α-PbO2-type stannic oxide, +2.4% uniaxial strain along [001], other dimensions held by DFT (r2SCAN) -> median energy of the optical transitions 9.193 eV, energy relative to the unstrained cell 6.530 meV/atom, uniaxial stress, positive in tension 7.758 GPa
intermetallic TaNbCo3Al3 (P4mm), -1% biaxial strain in the (001) plane by DFT (LDA) -> density of states within about 0.2 eV of the Fermi level 0.967 states/eV per atom
r-TiAl2, -1.6% biaxial strain in the (100) plane by DFT (r2SCAN) -> lattice constant c 23.76 Å, density 3.673 g/cm³, mean distance to the nearest neighbour 2.698 Å, shortest distance from Ti to its first shell of neighbours 2.688 Å, longest distance from Ti to its first shell of neighbours 2.995 Å, strain normal to the (100) plane 1.022 %; vs experiment: unstrained TiAl2 (HfGa2 type, I41/amd): a = 3.976, c = 24.36 Å; unstrained TiAl2 (I41/amd): density 3.512 g/cm³ (X-ray density)
intermetallic CoNi2Li (P4/mmm) by MS2 -> volume 11 Å³/atom
intermetallic Rh3Ni (P63/mmc), at 8 GPa by MACE-MPA-0 (machine-learned potential) -> volume 13 Å³/atom
Sn3AsO4F3 (P1), on the lattice of Ge3AsO4F3 by vdW-DF-C09 -> theoretical band gap 3.1 eV
CuRh5Al9 (R3) by DFT (LDA) -> density of states within about 0.4 eV of the Fermi level 0.433 states/eV per atom
intermetallic Mn3Fe9NiPt2 (Cm) by MACE-MPA-0 (machine-learned potential) (remark: without LO-TO splitting) -> top optical phonon 209 cm-1
magnesium aluminum tin oxide (MgAl2SnO6) (R3) by DFT (r2SCAN) -> mean electron mass 0.40 m_e
HfB12 (hafnium dodecaboride) (Fm-3m) by rSCAN (remark: doubtful: it includes the strain energy of another functional's geometry) -> energy of formation -0.2 eV/atom
intermetallic NbCo4Al3 (I4/mmm), +2% biaxial strain in the (001) plane by DFT-PBEsol -> volume 12 Å³/atom
Mg4CrSTe4 (I-4) by hybrid DFT (HSE06) -> largest spin moment on one atom 3.727 μB
Pb3Cl4Br2 (P-3m1) by hybrid DFT (HSE06) -> energy of formation -1.1 eV/atom
InSb3S3Te3 (Pm) by optB88-vdW (remark: doubtful: the gap is so narrow that the bands may be crossed or inverted) -> theoretical band gap 0.1 eV
Xe (Fm-3m), started as R-3m by rVV10 (remark: doubtful: two programs disagree under rVV10) -> volume 54 Å³/atom
tetragonal cesium lead tribromide, -2% uniaxial strain along [001] by r²SCAN+D3(BJ) (remark: doubtful: the result may have an error that comes from the set-up or the analysis) -> mean electron mass 0.27 m_e
intermetallic FeRh4AuGa2 (P4/mmm), +3% biaxial strain in the (001) plane, other dimensions held by hybrid DFT (HSE06) -> density of states within about 0.2 eV of the Fermi level 0.314 states/eV per atom, spin polarisation near the Fermi level -18.90 %, largest spin moment on one atom 3.692 μB
LaHgGa (P63/mmc) by PET-OMat-S (machine-learned potential) -> bulk modulus 55 GPa
ordered BCl0.5Br2.5 (Pm), at 1 GPa by HSE06+D3 -> lattice constant a 6.291 Å, lattice constant b 6.708 Å, lattice constant c 6.318 Å, density 3.276 g/cm³, mean distance to the nearest neighbour 1.849 Å, shortest distance from B to its first shell of neighbours 1.726 Å
intermetallic Ni4Cu5Sn3 (P3m1), -0.5% biaxial strain in the (11-20) plane by DFT (r2SCAN) -> strain normal to the (11-20) plane 0.491 %
yttrium cobalt copper oxide (Y2CoCuO6) (R-3) by DFT-PBEsol (remark: doubtful) -> energy of formation -2.3 eV/atom
Ta2WSi3C6 (P3m1) by vdW-DF3-opt1 -> energy of formation 0.0 eV/atom
O (oxygen) (R-3m), at 1.5 GPa by r²SCAN+D3(BJ) -> lattice constant a 3.094 Å, lattice constant c 10.53 Å, density 1.827 g/cm³, mean distance to the nearest neighbour 1.223 Å; vs experiment: O2 (solid) at ambient pressure: density 1.36 g/cm³
sodium lithium silver fluoride (NaLiAgF6) (P-31c) by mBEEF (remark: doubtful: it includes the strain energy of another functional's geometry) -> energy of formation -1.9 eV/atom
molybdenum cobalt nickel silicide (MoCo2NiSi5) (Cm) by DFT (r2SCAN) -> energy of formation -0.4 eV/atom
Li2O (lithia) (Pnma), at 8 GPa by LAK -> theoretical band gap 8.1 eV; vs experiment: Li2O (Fm-3m) at ambient pressure: band gap 8.0 eV
Rb2Sb2TeSe3 (P1) by MACE-MPA-0 (machine-learned potential) -> shear modulus (Hill average) 5.32 GPa, Young's modulus (Hill average) 13.84 GPa, Poisson's ratio (Hill average) 0.301, longitudinal speed of sound in a polycrystal 2.152 km/s, transverse speed of sound in a polycrystal 1.149 km/s, elastic Debye temperature 111.6 K
GeAt2 (P63mc) by r²SCAN+rVV10 -> theoretical band gap 1.4 eV
cobalt nickel vanadium oxide (CoNi2V2O8) (Cmce) by DFT (r2SCAN) -> largest spin moment on one atom 2.650 μB
ordered In0.2Al0.8Sb0.8As0.2 (I-4) by DFT (LDA) -> energy of formation -0.2 eV/atom
CdHg2ZnTe4 (R3m) by PET-MAD-S 1.6 (machine-learned potential) (remark: without LO-TO splitting) -> top optical phonon 181 cm-1
C6HF2N3O6 (C2), at 1.5 GPa by DFT (r2SCAN) -> hole mass (harmonic mean over directions) 3.391 m_e